Simulation summary

Crystal & Space group & System & Theory & Result & experimental value \\
\hline
SrMnGeSi & I-4m2 & - & DFT (r2SCAN) & density 4.76 g cm⁻³; decomposition energy (negative if stable) 66 meV atom⁻¹; atomization energy per atom 3.85 eV atom⁻¹; Fermi-level density of states 0.25 per eV per atom & - \\
12R-lead iodide & R-3m & - & r2SCAN+rVV10 & cell volume per atom 42 Å3/atom & volume = 41.84 Å³/atom (diffraction) \\
CsCuS2 & Cmcm & - & DFT-PBE & computed band gap 0.8 eV & - \\
(NO2)CoNF4 & Cm & - & r2SCAN+U+rVV10 & density 2.81 g cm⁻³; decomposition energy (negative if stable) 37 meV atom⁻¹ & - \\
Lu2Hf2SiS3 & P6_3/mmc & spin polarisation off & DFT-PBE & cell volume per atom 19 Å3/atom & - \\
Cs2CeCl6 & P-3m1 & - & DFT (r2SCAN) & density 3.43 g cm⁻³; decomposition energy (negative if stable) -93 meV atom⁻¹; atomization energy per atom 3.83 eV atom⁻¹ & - \\
Sc3FeC4 & Immm & - & DFT-PBE & cell volume per atom 11 Å3/atom & volume = 11.16 Å³/atom (293 K, diffraction) \\
Na4LiAu3O4 & Fmm2 & - & DD-r2SCANH with spin-orbit coupling & difference between the lowest direct and fundamental band gaps (E_dir − E_g) in DD-r2SCANH 0.35 eV & - \\
D022 HfGa3 & - & - & DFT-PBE & shear modulus G 71 GPa; Young's modulus E 173 GPa & - \\
Ta3W2Al3 & P6_3/mcm & - & DFT-PBE & computed band gap 0.0 eV & - \\
Os2VAl & Pm-3m & - & DFT (r2SCAN) & E_f -0.6 eV atom⁻¹ & - \\
LiAlGeSe4 & I-4 & - & HSEsol & cell volume per atom 24 Å3/atom & - \\